DFT results

## CuNb2Sb3 [P-4m2], +1.5% uniaxial strain along [001], other dimensions held
r2SCAN+SOC results
density of states within about 0.2 eV of the Fermi energy: 0.567 states/eV per atom
energy difference ΔE with respect to the unstrained lattice: 3.207 meV/atom
uniaxial stress (tension positive): 3.318 GPa

## ZrSe [P6$_{3}$/mmc, no. 194]
HSE results
remark: doubtful
Fermi-surface average of v$_{F}$: 5.357 10⁵ m/s

## ScZn$_{3}$GaS$_{6}$ [R3m, no. 160]
r²SCAN results
remark: doubtful: the gap is so narrow that the bands may be crossed or inverted
calculated minimum vertical band gap: 0.048 eV

## lead metaantimonate (PbSb$_{2}$O$_{6}$) [C2/m, no. 12]
MACE-MPA-0 (machine-learned potential) results
mean atomic volume: 15.8 A^3/atom
lab value: PbSb2O6 (P-31m): volume 14.54 Å³/atom (diffraction)

## YCo2B2 [I4/mmm]
GGA-PBEsol results
calculated band gap: 0.00 eV

## SrPtF [R$\bar{3}$m, no. 166]
r²SCAN results
lowest ω$_{opt}$(Γ) (< 0 if imaginary): 68.60 cm^-1

## Sc$_{2}$GaAlN$_{4}$ [P4/mmm, no. 123], at 4.5 GPa
BEEF-vdW results
mean atomic volume: 10.3 A^3/atom

## Ag$_{3}$Au$_{2}$Zn [P4/mmm, no. 123]
LDA (VWN) results
density of states within about 0.2 eV of the Fermi energy: 0.286 states/eV per atom

## cadmium oxide (CdO) [Pm$\bar{3}$m, no. 221]
r²SCAN results
density of states within about 0.2 eV of the Fermi energy: 0.284 states/eV per atom
Fermi-surface average of v$_{F}$: 1.457 10⁵ m/s
total energy per atom referenced to the wurtzite (B4) structure: 338.6 meV/atom

## HfV3P2 [I4mm]
r2SCAN+SOC results
density of states within about 0.2 eV of the Fermi energy: 0.717 states/eV per atom

## MgHf$_{3}$P$_{4}$ [Pm$\bar{3}$m, no. 221]
SCAN results
density of states within about 0.2 eV of the Fermi energy: 0.253 states/eV per atom

## LiHg$_{2}$TlSe$_{2}$S$_{2}$ [C2, no. 5]
HSE results
E$_{f}$: -0.50 eV per atom

## PtZn$_{2}$Si [P6$_{3}$/mmc, no. 194], on the lattice of PtZn2Al
GGA-PBEsol results
basal-plane ρ$_{e}$-ph at 300 K: 17.50 micro-ohm cm
c-axis resistivity due to electron-phonon scattering at 300 K: 54.98 micro-ohm cm
electron-phonon mass enhancement parameter λ: 0.451
conduction-electron mean free path at 300 K: 9.234 nm

## Sr$_{2}$CaMgO$_{4}$ [I$\bar{4}$m2, no. 119]
DFT-LDA results
ε$_{∞}$ (isotropic average): 3.839
polarization-averaged long-wavelength refractive index: 1.959
double refraction (n$_{e}$ − n$_{o}$): -0.023

## HfNiCuSi2 [I-4m2]
GGA-PBEsol results
density of states within about 0.2 eV of the Fermi energy: 0.265 states/eV per atom
G$_{H}$: 85.78 GPa
Young's modulus (Voigt–Reuss–Hill average): 221.7 GPa
elastic tensor component C$_{11}$: 256.8 GPa
elastic tensor component C$_{12}$: 122.7 GPa
elastic tensor component C$_{13}$: 140.1 GPa

## Ga$_{2}$Al$_{2}$PN$_{3}$ [P3m1, no. 156]
GGA-PBEsol results
elastic tensor component C$_{33}$: 294.4 GPa
elastic tensor component C$_{44}$: 58.50 GPa
ν (Hill average): 0.295
calculated Vickers hardness (empirical relation): 10.46 GPa
longitudinal wave speed c$_{L}$ in a polycrystal: 7.496 km/s
transverse sound velocity v$_{t}$ of the polycrystalline aggregate: 4.039 km/s

## Ti$_{4}$TaAg$_{3}$Al$_{2}$ [P4mm, no. 99]
MACE-MPA-0 (machine-learned potential) results
lowest ω$_{opt}$(Γ) (< 0 if imaginary): 48.60 cm^-1

## NbVAu$_{2}$ [P4/mmm, no. 123]
HSE results
remark: without LO-TO splitting
highest optical phonon frequency at Γ: 196 cm^-1

## ZrNH [F$\bar{4}$3m, no. 216]
r²SCAN results
mean atomic volume: 10.5 A^3/atom

## L12 ZrAl3 [Pm-3m], at 3 GPa
r²SCAN results
remark: without LO-TO splitting
highest optical phonon frequency at Γ: 348 cm^-1

## YPt3Ga4 [P4/mmm]
PET-OMat-S (machine-learned potential) results
compression modulus: 113 GPa

## Hg$_{2}$MgSeTe$_{2}$ [Cm, no. 8]
HSE results
calculated band gap: 0.82 eV

## PdSn$_{2}$ [Fm$\bar{3}$m, no. 225], -3% uniaxial strain along [001]
revTPSS results
remark: doubtful
energy difference ΔE with respect to the unstrained lattice: 3.512 meV/atom

## Ni$_{2}$InAuSn$_{2}$ [P$\bar{4}$m2, no. 115], on the lattice of Cu2InAuSn2
HISS results
remark: without LO-TO splitting
highest optical phonon frequency at Γ: 182 cm^-1

## Ba$_{2}$IrZnN [P4/mmm, no. 123], +2% uniaxial strain along [110], other dimensions held
r²SCAN results
average nearest-neighbor distance ⟨d$_{NN}$⟩: 2.624 Å
minimum distance from Ba to its nearest neighbors: 2.932 Å
longest Ba–neighbour distance in the first coordination sphere: 2.932 Å

## WMo$_{3}$N$_{4}$ [P3m1, no. 156]
HSE results
E$_{f}$: 0.00 eV per atom

## MgAg$_{2}$GeS$_{4}$ [I$\bar{4}$2m, no. 121]
DFT-LDA results
E$_{f}$: -0.60 eV per atom

## ScPdAuSn [F-43m]
optB86b-vdW results
mean atomic volume: 18.4 A^3/atom

## RbCaAt$_{3}$ [P6$_{3}$/mmc, no. 194], on the lattice of CsCaAt3
HSE results
calculated minimum vertical band gap: 3.306 eV

## Zn2HgTe3 [I212121]
GGA-PBEsol results
E$_{f}$: -0.20 eV per atom

## Ta$_{2}$Mo$_{2}$CN [P$\bar{3}$m1, no. 164]
GGA-PBEsol results
compression modulus: 277 GPa

## Sc2ZrZn [P4mm]
GGA-PBEsol results
compression modulus: 73 GPa